According to Stillinger-Weber (force field), Zn4SSe2Te (I-4) (+2.25% uniaxial strain along [100]) has a volume of 23.7 Å³ per atom.
According to SevenNet-0 (machine-learned potential), Na2MnZnSb2 (P-4m2, No. 115) has a volume of 25.1 Å³ per atom.
At the DFT (PBE) level, LaRu2Ge2 (I4/mmm, No. 139) (-1% (110) biaxial strain) shows a volume of 19.0 Å³ per atom.
According to PET-OMAD-S+D3(BJ) (machine-learned potential), In9Ga3Se6TeS5 (P31m, No. 157) (-1% (0001) biaxial strain) has a volume of 25.4 Å³ per atom.
According to PET-MAD-S 1.6 (machine-learned potential), ordered ZnS0.5Se0.5 (R-3m, No. 166) has a volume of 17.4 Å³ per atom.
According to DFT (PBEsol), Mn2FePt3 (Pmmm, No. 47) (remark: not the ground state) has a volume of 14.0 Å³ per atom.
At the AM05 level, ordered PbZr0.5Ti0.5O3 (R3m, No. 160) shows a volume of 13.4 Å³ per atom.
At the DFT-LDA level, zinc-blende cadmium(II) selenide (F-43m, No. 216) (under uniaxial strain of +1% in the [110] direction) shows a volume of 27.3 Å³ per atom. In the lab, unstrained CdSe (P63mc) shows a volume of 28.05 Å³/atom (diffraction).
According to DFT (PBE), InCrO3 (Pna21) has a volume of 10.9 Å³ per atom.
According to DFT (PBE), MnCoPt3Ni3 (P-4m2) has a volume of 13.2 Å³ per atom.
At the PET-OMat-S (machine-learned potential) level, Sr2InVS6 (Pmm2, No. 25) shows a volume of 25.2 Å³ per atom.
According to PBE+D3(BJ), β-InSe (P63/mmc) (+0.5% biaxial strain in the (0001) plane) has a volume of 29.6 Å³ per atom.
At the DFT (PBE) level, Fe8Co7Ni (P4/mmm, No. 123) (-1% (001) biaxial strain) shows a volume of 11.4 Å³ per atom.
At the rigid-ion Morse (force field) level, θ-aluminum(III) oxide (C2/m, No. 12) (-3% (001) biaxial strain) shows a volume of 8.6 Å³ per atom. When unstrained Al2O3 (C2/m) is measured, the volume is 9.37 Å³/atom (diffraction).
According to rev-vdW-DF2, AlBP2 (Cmm2, No. 35) has a volume of 20.3 Å³ per atom.
At the PET-OMat-S (machine-learned potential) level, NaBiSe2 (R-3m, No. 166) shows a volume of 27.6 Å³ per atom.
At the PET-OMat-S (machine-learned potential) level, CaCu5-type ThIr5 shows a volume of 17.9 Å³ per atom. Measurements on ThIr5 (P6/mmm) find a volume of 17.48 Å³/atom (diffraction).
According to PET-OMat-S (machine-learned potential), ilmenite-type zinc tin trioxide has a volume of 11.9 Å³ per atom.
According to MACE-MPA-0 (machine-learned potential), LaThRu6B4 (P6/mmm, No. 191) (-1% (10-10) biaxial strain) has a volume of 13.8 Å³ per atom.
At the PBE+U level, Na4AgCoO4 (Pmn21, No. 31) shows a volume of 14.9 Å³ per atom.
At the r2SCAN+rVV10 level, ordered GeS0.4Se0.6 (C2/m, No. 12) shows a volume of 20.9 Å³ per atom.
At the PBE+D3(BJ) level, Mg4SnSiO8 (F-43m) shows a volume of 10.5 Å³ per atom.
According to r2SCAN meta-GGA, YbC6 (P63/mmc, No. 194) has a volume of 10.2 Å³ per atom.
According to DFT (PBEsol), Zn3Bi2 (Pn-3m, No. 224) (external pressure of 1.5 GPa) has a volume of 26.1 Å³ per atom.
At the DFT (PBEsol) level, wurtzite Si0.5Ge0.5 (P63mc, No. 186) shows a volume of 21.5 Å³ per atom.
According to DFT (PBEsol), ScBa2Cu3O7 (Pmmm, No. 47) (external pressure of 4 GPa) has a volume of 12.1 Å³ per atom.
According to PET-OMAD-S (machine-learned potential), rock-salt tin antimonide (+3% (001) biaxial strain) has a volume of 29.6 Å³ per atom. In the lab, unstrained SnSb (Fm-3m) shows a volume of 28.79 Å³/atom (diffraction).
At the DFT (PBE) level, NbZr3O8 (I4/mmm) (at 6 GPa) shows a volume of 10.7 Å³ per atom.
At the DFT (PBEsol) level, Ba2Zr2Ti3O12 (R-3, No. 148) (under uniaxial strain of +1.5% in the [11-20] direction) shows a volume of 12.6 Å³ per atom.
According to DFT (PBEsol), manganese diboride (MnB2) (P6/mmm, No. 191) has a volume of 7.4 Å³ per atom. Measurements on it find a volume of 7.93 Å³/atom (diffraction).
According to DFT (PBE), skutterudite LaFe4As12 has a volume of 17.2 Å³ per atom.
According to PET-OMAD-S (machine-learned potential), Sn5Si7 (Cm) (+1% biaxial strain in the (001) plane) has a volume of 25.8 Å³ per atom.